ordered RuGe<sub>0.5</sub>Si<sub>0.5</sub> (P2<sub>1</sub>, No. 4), biaxial ε<sub>∥</sub> = +0.5%, (001) plane by PBEsol (remark: without LO-TO splitting) => top zone-centre optical mode 424 cm⁻¹
Sc2TaNbRu4Si4 (Pm), +3.38% shear strain between [001] and [100] by PBEsol => D(E) averaged from about 0.4 eV below to about 0.4 eV above E<sub>F</sub> 0.579 states/eV per atom
wurtzite FLi, biaxial ε<sub>∥</sub> = -2%, (0001) plane by PBEsol => total (electronic + ionic) dielectric constant 4.2; vs observed: unstrained FLi (Fm-3m): static permittivity = 8.9 (table mostly at 300 K)
B<sub>4</sub>MoTa (P-6m2, No. 187) by PET-OMat-S (machine-learned potential) => C44 220.5 GPa
InO<sub>6</sub>TlV<sub>2</sub> (R-3, No. 148), R-3 atomic arrangement with 0% mixed pairs by optB86b-vdW (remark: doubtful: it includes the strain energy of another functional's geometry) => energy relative to the R3 ordering 13.60 meV/atom
2H-CuGaO2 (P63/mmc), +0.8% biaxial strain in the (0001) plane by AM05 => lowest zone-centre optic mode frequency (negative when imaginary) 42.64 cm⁻¹
Al2Ru (Fm-3m) by PET-OMat-S (machine-learned potential) (remark: without LO-TO splitting) => top zone-centre optical mode 309 cm⁻¹
Li<sub>2</sub>NaO<sub>12</sub>V<sub>6</sub> (P-3, No. 147) by PBE+U => maximum spin magnetic moment on a single atom 1.500 μ_B
HfIrSi<sub>4</sub>Ti<sub>2</sub> (Pm, No. 6) by LAK => D(E) averaged from about 0.2 eV below to about 0.2 eV above E<sub>F</sub> 0.437 states/eV per atom
ordered Cd<sub>0.5</sub>Hg<sub>0.5</sub>Se<sub>0.5</sub>Te<sub>0.5</sub> (R3m, No. 160), external pressure of 1 GPa by HSE06+D3(BJ) => calculated band gap 0.35 eV
N<sub>3</sub>TaVW (Amm2, No. 38), uniaxially strained by +2.4% along [001] by r2SCAN => D(E) averaged from about 0.2 eV below to about 0.2 eV above E<sub>F</sub> 0.440 states/eV per atom, energy difference ΔE with respect to the unstrained lattice 10.06 meV/atom, uniaxial stress (tension positive) 13.49 GPa
AlGa<sub>2</sub>N<sub>3</sub> (P3m1, No. 156) by PET-OMat-S (machine-learned potential) => V/N 11.4 Å3/atom
BaO<sub>6</sub>PbZr<sub>2</sub> (P4/mmm, No. 123) by HSE06 => calculated band gap 4.64 eV
cubic BiF<sub>3</sub> by PET-MAD-S 1.6 (machine-learned potential) => V/N 11.6 Å3/atom; vs observed: volume = 12.09 Å³/atom (295 K, diffraction)
WC-type NW, uniaxially strained by -0.75% along [11-20] by PBE => cell length a 2.865 Å, lattice parameter c 2.910 Å, density 15.95 g cm⁻³, average nearest-neighbour interatomic distance 2.199 Å, shortest bond length from W to its first coordination sphere 2.199 Å, longest W bond length in the first coordination shell 2.204 Å; vs observed: unstrained NW (hexagonal, P-6m2): density = 15940 kg/m³; unstrained NW (simple hexagonal, P-6m2): a = 2.893, c = 2.826 Å (298 K)
CN<sub>2</sub>Zr<sub>3</sub> (C2/m, No. 12), C2/m atomic arrangement with 44% mixed pairs by r2SCAN => ΔE<sub>f</sub> -1.73 eV per atom
AgCoCu<sub>3</sub> (I4mm, No. 107), biaxial ε<sub>∥</sub> = +0.8%, (001) plane by PBEsol => D(E) averaged from about 0.2 eV below to about 0.2 eV above E<sub>F</sub> 0.702 states/eV per atom, spin polarization near E<sub>F</sub> -60.79 %, maximum spin magnetic moment on a single atom 1.556 μ_B, energy difference ΔE with respect to the unstrained lattice 0.651 meV/atom, average of the two in-plane principal stresses (tension taken as positive) 1.034 GPa
Ag<sub>3</sub>CoCu<sub>2</sub>Sn<sub>2</sub> (R3m, No. 160) by MACE-MPA-0 (machine-learned potential) (remark: without LO-TO splitting) => top zone-centre optical mode 168 cm⁻¹
CoFe (Cmmm, No. 65) by EAM (force field) => V/N 11.4 Å3/atom; vs observed: CoFe (Pm-3m): volume = 11.66 Å³/atom (diffraction)
GeSi<sub>2</sub> (P-3m1, No. 164), ε<sub>biax</sub> = -3.6% in the (0001) plane, all other strains zero by PBEsol => energy difference ΔE with respect to the unstrained lattice 40.34 meV/atom, average of the two in-plane principal stresses (tension taken as positive) -9.014 GPa
Si clathrate VIII, uniaxially strained by +1.2% along [001] by PBE => density 2.068 g cm⁻³, average nearest-neighbour interatomic distance 2.362 Å, shortest bond length from Si to its first coordination sphere 2.354 Å, longest Si bond length in the first coordination shell 2.421 Å, mean transverse strain ε<sub>trans</sub> -0.281 %; vs observed: unstrained Si (α): density = 2.33 g/cm³ (298 K)
ordered Ge<sub>0.875</sub>Sn<sub>0.125</sub> (Amm2, No. 38) by GFN1-xTB (tight binding) => V/N 25.2 Å3/atom
inverse perovskite CInSc<sub>3</sub> by r2SCAN => calculated band gap 0.00 eV
Ga<sub>2</sub>MgSb<sub>2</sub> (R-3m, No. 166) by WC => D(E) averaged from about 0.2 eV below to about 0.2 eV above E<sub>F</sub> 0.144 states/eV per atom